Calculated properties

formula & symmetry & system & measured & theory & remark & result \\
\hline
CdCo$_3$O$_4$ & No. 8 & - & - & PET-OMat-S (machine-learned potential) & not the ground state & bulk modulus B$_0$ 116 GPa \\
GaAl$_2$As$_3$ & No. 156 & -1.6% uniaxial deformation along [1$\bar{1}$00] & - & GGA-PBEsol & - & calculated minimum direct band gap 1.029 eV \\
BiSbSe$_4$ & No. 63 & - & - & HSE06 hybrid DFT & - & calculated electronic band gap 1.1 eV \\
Ag4PdNiSn2 & Pm & +2% biaxial strain in the (001) plane & - & SevenNet-0 (machine-learned potential) & - & energy difference ΔE with respect to the unstrained lattice 2.014 meV per atom; direction-averaged in-plane stress σ$_{ip}$ (positive for tension) 0.918 GPa \\
CSi$_3$ & No. 5 & - & - & PBE+SOC & doubtful: it includes the strain energy of another functional's geometry & formation energy per atom 0.4 eV atom⁻¹ \\
SnWO$_5$ & No. 6 & - & - & HSE06@PBE & - & calculated electronic band gap 2.1 eV \\
HfTi3N2 & Pmn21 & -1.2% biaxial strain in the (001) plane & - & PET-OMAD-S (machine-learned potential) & - & energy difference ΔE with respect to the unstrained lattice 4.686 meV per atom; direction-averaged in-plane stress σ$_{ip}$ (positive for tension) -2.786 GPa \\
Tl$_3$AsS$_3$ & No. 160 & (11$\bar{2}$0)-plane biaxial strain: +2% & unstrained Tl3AsS3 (ellisite, R3m): a = 9.571, c = 6.989 Å (hexagonal axes, X-ray diffraction), density 7.1 g/cm³ (synthetic) & GGA-PBEsol & - & c-axis lattice parameter 7.114 Å; calculated density 7.071 g/cm³; mean NN distance 2.579 Å; minimum first-shell distance around As 2.270 Å; distance from arsenic to the furthest atom in its first coordination sphere 2.278 Å; ε$_⊥$ (normal to the (11$\bar{2}$0) plane) -1.464 % \\
Cs$_2$LiMnF$_6$ & No. 225 & - & - & GGA-PBEsol & - & D(E) averaged from about 0.2 eV below to about 0.2 eV above E$_F$ 0.474 states/eV per atom; spin polarization near E$_F$ 100 %; maximum site-projected spin moment 3.643 Bohr magnetons \\
Sc$_4$InAl$_2$N$_7$ & No. 160 & +1.5% uniaxial deformation along [1$\bar{1}$00] & - & GGA-PBE & - & lattice constant a 3.176 Å; c-axis lattice parameter 53.27 Å; calculated density 4.830 g/cm³; mean NN distance 2.188 Å; minimum first-shell distance around N 2.125 Å; distance from nitrogen to the furthest atom in its first coordination sphere 2.324 Å \\
Sn2Ge3SSe4 & Cm & +1% biaxial strain in the (001) plane, other dimensions held & - & r2SCAN meta-GGA & - & mean NN distance 2.589 Å; minimum first-shell distance around Ge 2.427 Å; distance from germanium to the furthest atom in its first coordination sphere 3.473 Å \\
boron nitride & No. 216 & - & BN (hexagonal (layered), P63/mmc): smallest direct gap 6.42 eV (film, 300 K, photocurrent excitation spectroscopy) & PBE+D3(BJ) & - & calculated minimum direct band gap 8.867 eV \\
Li2GaAlO4 & C2/m & +1% biaxial strain in the (001) plane & - & GGA-PBE & - & average electron effective mass 0.45 mₑ \\
ScTaO4 & P-4m2 & at 3 GPa & - & GGA-PBEsol & - & cell volume per atom 10 Å^3/atom \\
InBNP & R3m & - & - & PET-OMat-S (machine-learned potential) & - & lowest q = 0 optical phonon frequency ν$_{opt}$ (minus sign if imaginary) 137.6 1/cm \\
B3NP2 & Imm2 & +3% biaxial strain in the (100) plane, other dimensions held & - & GGA-PBEsol & - & m$_h$* (harmonic average over directions) 0.292 mₑ; energy difference ΔE with respect to the unstrained lattice 29.15 meV per atom; direction-averaged in-plane stress σ$_{ip}$ (positive for tension) 15.58 GPa \\